Calculated properties

Experimentally, PbHfO3 (Pbam) has a volume of 14.12 Å³/atom (diffraction). With SevenNet-0 (machine-learned potential), we obtain for lead hafnium oxide (PbHfO₃) (Pnma) a V/N of 14 Å³ per atom.
With vdW-DF-C09, we obtain for As1 Ba2 Cl2 Cs1 (P6̄m2) (uniaxial [112̄0] strain of +2.25%) a V/N of 36 Å³ per atom.
With DFT (PBEsol), we obtain for PbSi3C2Ge2 (Pm) (at 20 GPa) a V/N of 14 Å³ per atom.
In experiments on unstrained Cs2SnCl6 (Fm-3m), the volume is 30.78 Å³/atom (diffraction). Calculations on vacancy-ordered double perovskite cesium hexachlorostannate(IV) (uniaxial [001] strain of +0.8%) with DFT-LDA yield a V/N of 28 Å³ per atom.
Calculations on AlVS4 (I-4) with PET-OMat-S (machine-learned potential) yield a V/N of 25 Å³ per atom.
With MACE-MPA-0 (machine-learned potential), we obtain for hafnium molybdenum nitride (HfMoN₂) (P6̄m2) (remark: doubtful: it relaxed to a cell whose proportions differ from the given one's by over 8%) a V/N of 11 Å³ per atom.
With DFT (PBE), we obtain for molybdenum carbide (Mo₃C) (Cmcm) (under 6 GPa) a V/N of 13 Å³ per atom.
Calculations on GST-124 (GeSb₂Te₄) (I4̄m2) (under 0.5 GPa) with DFT-LDA yield a V/N of 30 Å³ per atom.
Experiment gives CO2 (Pa-3) a volume of 14.82 Å³/atom (150 K, diffraction). Calculations on CO2 (P6222) with MACE-MPA-0 (machine-learned potential) yield a V/N of 9 Å³ per atom.
In the lab, LiAsO3 (R-3) shows a volume of 9.48 Å³/atom (diffraction). Calculations on lithium metaarsenate (LiAsO₃) (R3̄c) with DFT (PBEsol) yield a V/N of 11 Å³ per atom.
With DFT (PBEsol), we obtain for hafnium manganese germanide (HfMn₆Ge₆) (P6/mmm) a V/N of 14 Å³ per atom.
With DFT (PBE), we obtain for TiSi3O8 (C2/m) (+0.75% biaxial strain in the (010) plane) a V/N of 9 Å³ per atom.
Calculations on intermetallic ZrMn₄Al₈ (I4/mmm) with DFT (PBE) yield a V/N of 14 Å³ per atom.
As measured, unstrained Si3N4 (P63/m) has a volume of 10.39 Å³/atom (200 K, diffraction). With GFN1-xTB (tight binding), we obtain for willemite-II Si3N4 (I-43d) (-2% biaxial strain in the (001) plane) a V/N of 10 Å³ per atom.
When Ag (P63/mmc) is measured, the volume is 18.04 Å³/atom (diffraction). With vdW-DF-cx, we obtain for 4H-elemental silver a V/N of 17 Å³ per atom.
Calculations on scandium titanium oxide (ScTiO₃) (R3̄c) with SevenNet-l3i5 (machine-learned potential) yield a V/N of 11 Å³ per atom.
Calculations on intermetallic Ag₆AlBi (Pmm2) with DFT (PBE) yield a V/N of 19 Å³ per atom.
With PET-OMat-S (machine-learned potential), we obtain for InGaS3 (C2/m) (-2% biaxial strain in the (100) plane) a V/N of 23 Å³ per atom.
With MACE-MPA-0 (machine-learned potential), we obtain for La2In (P63/mmc) (+3% biaxial strain in the (0001) plane) a V/N of 34 Å³ per atom.
Calculations on ordered Ta₁.₅Nb₀.₅C (P2₁/m) with DFT (PBEsol) yield a V/N of 14 Å³ per atom.
With DFT (PBEsol), we obtain for niobium titanium oxide (Nb₃TiO₈) (P2/m) a V/N of 11 Å³ per atom.
Calculations on indium aluminum arsenide (In₂Al₅As₇) (I4̄m2) (-1.5% equibiaxial strain in (110)) with PET-MAD-S 1.6 (machine-learned potential) yield a V/N of 24 Å³ per atom.
With DFT (PBE), we obtain for Mn5Pt2Pd3 (P2/m) (+2.4% biaxial strain in the (010) plane) a V/N of 16 Å³ per atom.
With WC, we obtain for In2AsSb (P-4m2) a V/N of 31 Å³ per atom.